Simulation summary

## MgCdZn2S4 in #121, ε_biax = +2.25% in the (001) plane
PET-OMAD-S (machine-learned potential) results
volume: 21.6 Å³/atom

## LiNbO3-type ZnSnO3, ε_biax = -0.75% in the (11-20) plane
HSE06 results
remark: doubtful
hole mass (harmonic mean over directions): 2.504 m_e

## Sc5Ni in #194
OFR2 results
remark: doubtful: it includes the strain energy of another functional's geometry
formation energy: 0.01 eV/atom

## Nb2Se3 in #11
PBEsol results
volume: 19.5 Å³/atom
expt.: volume = 20.02 Å³/atom (diffraction)

## TaGeSe2 in P63/mmc
r²SCAN results
calculated band gap: 0.00 eV

## Pt2CuAl in #123
LDA results
calculated band gap: 0.00 eV

## In5GaP5As in P3m1
PET-OMAD-S (machine-learned potential) results
shear modulus (Hill average): 30.17 GPa
Young's modulus (Hill average): 78.16 GPa
elastic constant C11: 109.1 GPa
elastic constant C12: 42.86 GPa
elastic constant C13: 36.93 GPa
elastic constant C33: 121.6 GPa

## LaCN2Cl in P21/m
revTPSS results
volume: 15.9 Å³/atom
expt.: volume = 15.92 Å³/atom (diffraction)